First-principles data

Crystal  Symmetry  experiment  Theory  ΔEf [eV per atom]
BiBr  C2/m  -  r2SCAN+rVV10  -0.53
KInO2  R-3m  -  optB86b-vdW  -1.76
Li3Be2I7  C2/m  -  r2SCAN+rVV10  -0.95
LiZnSi  F-43m  -  r2SCAN  -0.04
NaNiH2  P4/mmm  -  r2SCAN  -0.09
double perovskite Ba2LuBiO6  -  -  r2SCAN  -2.67
ordered Mg0.5Hg1.5F3  R32  -  r2SCAN+rVV10  -2.13
ordered ZrNI0.5Cl0.5  R-3m  -  r2SCAN+rVV10  -1.91
LaRhC2  Amm2  -  r2SCAN  -0.43
KCO3  P-1  -  r2SCAN  -1.54
Zr4CN3  Pm-3m  -  r2SCAN  -1.74
LiVPO4  P4122  -  r2SCAN+U  -2.50
KNd2CuS4  Cmcm  -  r2SCAN  -1.90
Li2BeZnP2  P4/nmm  -  r2SCAN  -0.59
Mg7H12F2  Cm  -  r2SCAN  -0.71
SbTeI  Pnma  SbTeI (C2/m): formation enthalpy -55.9 kJ/mol (at 298 K, by electromotive force measurements)  r2SCAN+rVV10  -0.26
LaCuSn  P63mc  -  PBEsol  -0.60
RbSrAs  F-43m  -  HSE06  -0.72
CsKHfO3  I4mm  -  r2SCAN  -2.62
ordered Zr1.5Ti0.5PbN  P3m1  -  r2SCAN  -1.08
SrSn3  P4mm  -  r2SCAN  -0.40
NaPF6  P312  -  r2SCAN  -2.96
Sr2GaNbO6  I4/m  -  HSE06  -2.79
BaCd2I2Br4  I4/mmm  -  r2SCAN+rVV10  -1.26
Hf2AsTe4Br  Pm  -  rev-vdW-DF2  -0.56
GaAl2  P-6m2  -  r2SCAN  0.07
Br3Cl  Pmmn  -  r2SCAN+rVV10  -0.07
Sr2BiNbO6  P1  -  r2SCAN  -2.67
RuAsP  P2/m  -  r2SCAN+rVV10  -0.54
Li4TiCuP3  Imm2  -  r2SCAN+rVV10  -0.78
NaCa  Pm-3m  -  r2SCAN  0.08
YCu2Sn2  P4/nmm  -  r2SCAN  -0.37